Simulation summary

Crystal, Symmetry, System, Theory, Remark, Calculated band gap [eV], experimental value
BaAgGa3, I4mm, +1.12% shear strain between [001] and [100], DFT-PBEsol, -, 0.0, -
triclinic C6H18N8O6Te2, "P-1, triclinic", -, DD-PBE0, -, 4.3, -
orthorhombic Ir2C, "Pnnm, orthorhombic", -, DFT-PBEsol, -, 0.0, -
rhombohedral lithium nitrate, "R-3c, rhombohedral", "ε_[1-100] = +1.5%, uniaxial", DFT-PBEsol, -, 3.0, -
trigonal InGeTe3, "P-31m, trigonal", ε_biax = +1% in the (0001) plane, rev-vdW-DF2, doubtful: the gap is so narrow that the bands may be crossed or inverted, 0.1, -
trigonal CoAu2CuSn4, "P3m1, trigonal", -, DFT-PBEsol, -, 0.0, -
tetragonal WPd4, "I4/m, tetragonal", -, HISS, -, 0.0, -
tetragonal NaCuIn2Se4, "I-42m, tetragonal", at the lattice parameters of AgCuIn2Se4, DFT (LDA), doubtful: the gap is so narrow that the bands may be crossed or inverted, 0.0, -
Cr2AgS4, Fd-3m, spins up-up-down-down, DFT-PBEsol, -, 0.0, -
Mo16AgAu, C2/m, -1.6% uniaxial strain along [100], DFT-PBEsol, -, 0.0, -
InO, P41212, -, DD-RSH-CAM, -, 4.3, -
B6PBi3Sb2, P3m1, -, DFT-HSE06, -, 0.5, -
C28H22O2S4, P21/c, at 1 GPa, RS-DDH, -, 1.9, -
BaAg2, Cmmm, -, DFT-PBEsol, -, 0.0, -
monoclinic AlGaO3, "C2/c, monoclinic", -, DFT-HSE06, -, 4.9, "AlGaO3 (alloy, R-3c): band gap = 6.45 eV (film, XPS energy-loss onset)"
fcc argon, "Fm-3m, cubic", -, DD-r2SCANH, -, 14.5, band gap = 14.2 eV (exciton series limit in absorption and reflection)
monoclinic MgCrF5, "C2/c, monoclinic", up-up-down-down spin configuration, DFT-PBEsol, -, 1.5, -
orthorhombic BeCu2PbSe4, "Ama2, orthorhombic", +1.5% shear deformation between [010] and [001], DFT-HSE06, -, 0.0, -
Ta2VSiC4, P3m1, -, DFT (LDA), -, 0.0, -
Ca2Ag2STeF2, P4mm, -, DFT-HSE06, -, 1.6, -
Sc3GaAl3P7, R3m, -, DFT-HSE06, -, 1.9, -
tetragonal AuAg, "I41/amd, tetragonal", input structure in space group I41/amd, LDA (VWN), -, 0.0, -
trigonal CdHfN2, "P3m1, trigonal", at the lattice parameters of ZnHfN2, DFT-HSE06, -, 3.0, -
Mg2Hg5S5Se2, Cm, -, DFT-r2SCAN, -, 0.4, -